Computed values

| compound | symmetry | case | method | remark | result | experiment |
|---|---|---|---|---|---|---|
| C4Se6 | P2_1/c, #14 | at 2 gigapascals | SG4 | doubtful | hole mass (harmonic mean over directions) 1.357 m_e | - |
| GaHg2PtGd4 | Pmmm, #47 | - | HISS | - | volume 24.6 Å³/atom | - |
| Mg4RbPAs2 | P4/mmm, #123 | at the lattice parameters of CsMg4PAs2 | MACE-MPA-0 (machine-learned potential) | - | shear modulus (Hill average) 8.83 GPa; Young's modulus (Hill average) 22.27 GPa; elastic constant C11 55.73 GPa; elastic constant C12 9.25 GPa; elastic constant C13 -0.12 GPa; elastic constant C33 24.36 GPa | - |
| MnGe2 | I4/mmm, #139 | - | hybrid DFT (HSE06) | - | net magnetic moment 1.22 μB/atom | - |
| RbSeO2F | P21/m | - | DFT (r2SCAN) | doubtful | mean electron effective mass 1.16 m_e | - |
| La3Pd4Cd4 | Immm | - | DFT (r2SCAN) | - | formation energy -0.68 eV/atom | - |
| Ga2CoIr | P4/mmm, #123 | - | HSE12s | - | net magnetic moment 0.30 μB/atom | - |
| Al4N2AsSb | Pmm2, #25 | biaxially strained by +2% in the (100) plane, cell otherwise fixed | DFT (r2SCAN) | doubtful: the k-mesh, or the interpolation on it, may be too coarse | mean distance to the nearest neighbour 2.112 Å; shortest distance from Sb to its first shell of neighbours 2.635 Å; longest distance from Sb to its first shell of neighbours 2.785 Å | - |
| Bi3SbTe6 | R-3m, #166 | R-3m-type order, 0% pairs of dissimilar atoms | DFT (LDA) | doubtful: it includes the strain energy of another functional's geometry | energy relative to the R3m order -0.320 meV/atom | - |
| Al3In4NP6 | R3m, #160 | at the lattice parameters of In4Al3NAs6 | DFT (r2SCAN) | - | mean distance to the nearest neighbour 2.433 Å; mean distance from the P site to its 4 nearest neighbours 2.523 Å | - |
| CdO (cadmium oxide) | Fm-3m, #225 | uniaxial strain ε = +0.75% along [001] | DFT (r2SCAN) | - | volume 13.2 Å³/atom | unstrained CdO (Fm-3m): volume = 12.94 Å³/atom (diffraction) |
| TiSe | P-6m2 | on the lattice of ZrSe | DFT (r2SCAN) | - | bulk modulus 54 GPa | - |